r2SCAN+U run on CuNi2O4 (C2/c) finished: maximum local magnetic moment = 1.66 μB, energy of the lowest non-ferromagnetic order relative to the ferromagnetic state = -65 meV per magnetic atom
r2SCAN, quasi-harmonic to first order run on Co₂MnO₅(OH) (Pmn2₁) finished: αV/3 at 300 K (r2SCAN) = 6.7 10⁻⁶/K, linear thermal expansivity α averaged from 300 K to 1000 K using the r2SCAN meta-GGA = 8.9 10⁻⁶/K, r2SCAN-calculated mean Grüneisen constant at 300 K = 1.35, r2SCAN thermal pressure coefficient at 300 K = 4.32 MPa/K
r2SCAN run on SrPtSe₂ (C2/m) finished: mass per unit volume = 6.76 g/cm3, signed distance to the hull of all other phases (positive above) = 161 meV per atom, atomisation energy per atom = 4.36 eV atom⁻¹
r2SCAN run on Cd₃Cr₉S₁₆ (Cmc2₁) finished: mass per unit volume = 4.12 g/cm3, atomisation energy per atom = 3.91 eV atom⁻¹
r2SCAN run on TiTcO₄ (I4₁md) finished: E_f = -2.49 eV atom⁻¹
r2SCAN+rVV10 run on LaSbS(101) surface (P4/nmm) finished: surface formation energy = 0.79 J/m²
r2SCAN+rVV10 run on InSn₃₆Si₃₈Sb (P3), spin-paired calculation finished: E_f = 0.07 eV atom⁻¹
r2SCAN+rVV10 run on Be₅SiP₂ (I4̄m2) finished: net magnetic moment μ = 0.00 μB/atom
r2SCAN run on LiAlH₄ (lithium aluminum hydride) (Pban) finished: volume = 8.8 Å3/atom [measured: LiAlH4 (P21/c): volume = 11.47 Å³/atom (diffraction)]
r2SCAN+U run on Cu₂O(SeO₄) (C2/c) finished: mass per unit volume = 5.11 g/cm3, signed distance to the hull of all other phases (positive above) = 63 meV per atom
r2SCAN+rVV10 run on Ga₄BiAs₃ (P4̄3m) finished: modulus of rigidity (G) = 39 GPa, Young's modulus E = 98 GPa
r2SCAN run on YAuF₆ (P4/ncc) finished: E_f = -2.81 eV atom⁻¹
r2SCAN+rVV10 run on Mg₃VN₂Se₂ (P2₁/c) (remark: the magnetic order is undecided) finished: net magnetic moment μ = 0.12 μB/atom
r2SCAN+U run on lithiated spinel lithium cobalt oxide finished: volume = 7.9 Å3/atom [measured: LiCoO2 (R-3m): volume = 8.04 Å³/atom (298 K, diffraction)]
r2SCAN+rVV10 run on Hf2PNS (P21/m) finished: net magnetic moment μ = 0.00 μB/atom
r2SCAN+rVV10 run on AuGeSe3 (Pbcn) finished: net magnetic moment μ = 0.00 μB/atom
r2SCAN+U run on CuPdO₂ (Pmmm) finished: maximum local magnetic moment = 0.57 μB, saturation magnetic polarisation Js = 0.00 T, magnitude of the spin polarisation P at the Fermi energy = 0.00 %, energy of the lowest non-ferromagnetic order relative to the ferromagnetic state = -23 meV per magnetic atom
r2SCAN run on ScZr₃N₅ (C2/m) finished: net magnetic moment μ = 0.00 μB/atom
PBE0 run on Lu₂MgSnO₆ (P2₁/c) finished: computed minimum vertical gap between the valence and conduction bands = 6.51 eV, mass per unit volume = 8.39 g/cm3
r2SCAN run on NaAgFe₂S₄ (Pc) finished: signed distance to the hull of all other phases (positive above) = 11 meV per atom, atomisation energy per atom = 3.80 eV atom⁻¹
r2SCAN run on NbV₃Mn₆(103) surface (P4/mmm) finished: work function = 3.95 eV
r2SCAN run on Ta3N2 (P63/mcm) finished: E_f = -0.93 eV atom⁻¹
r2SCAN+U run on NiPtGeO₅ (Pnnm) finished: E_f = -1.21 eV atom⁻¹
r2SCAN run on LiAu₃Al₅ (Imm2) finished: computed band gap = 0.00 eV
r2SCAN run on VWN3 (P3m1) finished: net magnetic moment μ = 0.00 μB/atom
r2SCAN run on TiTaCr (Cmcm) finished: volume = 15.7 Å3/atom
r2SCAN+rVV10 run on Co₂Al₂S₅ (Pm) finished: net magnetic moment μ = 0.00 μB/atom
r2SCAN run on SrCoMnN₂ (C2/m) finished: maximum local magnetic moment = 3.00 μB, saturation magnetic polarisation Js = 0.00 T
r2SCAN run on ordered Cs₀.₇₅Li₀.₂₅Ge(011) surface (Pnma) (remark: perhaps lowered by a distortion) finished: surface formation energy = 0.28 J/m²
r2SCAN+U run on Cs₃Cu₅Mg₃F₂₄ (Cm) finished: modulus of rigidity (G) = 37 GPa, Young's modulus E = 93 GPa
r2SCAN run on CaFe₂ScN₃ (P2₁/m) finished: mass per unit volume = 4.67 g/cm3, signed distance to the hull of all other phases (positive above) = 133 meV per atom, atomisation energy per atom = 5.15 eV atom⁻¹
r2SCAN+rVV10 run on InSbO₃ (Pnma) finished: E_f = -1.62 eV atom⁻¹